Computed values

With r2SCAN+rVV10, we obtain for C14H22CoN4O10 in #2 a computed band gap of 1.8 eV.

Calculations on Zr3AuN in #63 with DFT (r2SCAN) yield a computed band gap of 0.0 eV.

Calculations on RaCdGe in #194 with hybrid DFT (HSE06) yield a computed band gap of 0.0 eV.

Calculations on La3Rh4In4 in #71 with DFT (r2SCAN) yield a computed band gap of 0.0 eV.

With DFT (r2SCAN), we obtain for Hf2VB2 in P4/mbm a computed band gap of 0.0 eV.

With DFT (r2SCAN), we obtain for Ba2NiSn6 in P-3m1 a computed band gap of 0.0 eV.

With DFT (r2SCAN), we obtain for HfNb2Al2 in #127 a computed band gap of 0.0 eV.

With hybrid DFT (HSE06), we obtain for Pd3PtTe in #12 a computed band gap of 0.0 eV.

In experiments on SrRu2O6 (P-31m), the band gap is 0.4 eV (single crystal, 10 K, Ru L3 RIXS). Calculations on SrRu2O6 in #193 with hybrid DFT (HSE06) yield a computed band gap of 2.3 eV.

Calculations on AuGeF6 in #2 with r2SCAN+rVV10 yield a computed band gap of 1.6 eV.

With hybrid DFT (HSE06), we obtain for Sr2PuZrN4 in P2/m a computed band gap of 0.6 eV.

Calculations on Ca3Cr2Si4O14 in #15 with r2SCAN+U yield a computed band gap of 2.8 eV.

With hybrid DFT (HSE06), we obtain for normal spinel magnesium aluminum oxide a computed band gap of 7.2 eV.

With hybrid DFT (HSE06), we obtain for ordered AgAlTe0.5Se1.5 in #5 a computed band gap of 2.2 eV.

Calculations on Sr2Ca2As2O in #139 with hybrid DFT (HSE06) yield a computed band gap of 1.8 eV.

Calculations on cobalt(II) telluride in #160 with hybrid DFT (HSE06) yield a computed band gap of 0.0 eV.